First-principles data

When Ti (Im-3m) is calculated with r²SCAN (remark: doubtful: the cell is unstable against strain in DFT), the second-order elastic constant C11 is 86.45 GPa, the second-order elastic constant C12 is 124.9 GPa and the second-order elastic constant C44 is 42.51 GPa.
We ran GW (G₀W₀@PBE) on CrSe2 (P63/mmc) and found that its calculated E_g^dir is 0.987 eV. As measured, CrSe2 (1H (trigonal prismatic) monolayer, P63/mmc) has a band gap of 0.75 eV (monolayer, film, nanostructure, scanning tunneling spectroscopy).
We ran optB88-vdW on rock-salt TiN (Fm-3m) and found that its average DOS within approximately ±0.2 eV of the Fermi level is 0.434 states/eV per atom, its mean carrier speed at the Fermi energy is 6.846 10⁵ m/s, its G_Hill is 190.3 GPa, its E_Hill is 466.5 GPa, its second-order elastic constant C11 is 597.3 GPa and its second-order elastic constant C12 is 126.2 GPa. When it is measured, the shear modulus is 192 GPa (cubic), the Young's modulus is 440 GPa, the C11 is 625 GPa (cubic) and the C12 is 171 GPa (cubic).
We ran PBE+U on chromous orthosilicate (Cr2SiO4) (Fddd) and found that its magnetic moment is 0.0 Bohr magnetons per atom.
We ran LDA on TiSiO4 (Cmmm) (+1.6% biaxial strain in the (010) plane) and found that its lowest Γ-point phonon frequency excluding acoustic modes (imaginary reported as negative) is -91.90 cm-1.
When trirutile lithium hexafluorotitanate (-3% (001) biaxial strain) is calculated with PBEsol, the volume is 10 A^3/atom. Experiment gives unstrained Li2TiF6 (P42/mnm) a volume of 10.64 Å³/atom (diffraction).
We ran PET-OMat-S (machine-learned potential) on alpha-cristobalite germanium oxide and found that its volume is 16 A^3/atom. In experiments on GeO2 (P42/mnm), the volume is 9.22 Å³/atom (diffraction).
We ran PBEsol on an ultrathin sheet of CrNbSe4 and found that its magnetic moment is 0.4 Bohr magnetons per atom.
We ran r²SCAN on D03 Fe3Ga and found that its magnetic moment is 1.9 Bohr magnetons per atom.
When LuRu3B2 (P6/mmm) (-3% biaxial strain in the (0001) plane) is calculated with PBEsol, the average DOS within approximately ±0.2 eV of the Fermi level is 0.587 states/eV per atom, the strain-induced change in total energy is 37.08 meV atom⁻¹ and the mean in-plane stress σ_∥ (positive = tensile) is -15.83 GPa.
We ran PBE on Ge5SiN8 (Pm) (+2% uniaxial strain along [001]) and found that its volume is 12 A^3/atom.
When AgZn (Pm-3m) (on the lattice of AgCd) is calculated with PBEsol, the bulk modulus K is 35 GPa.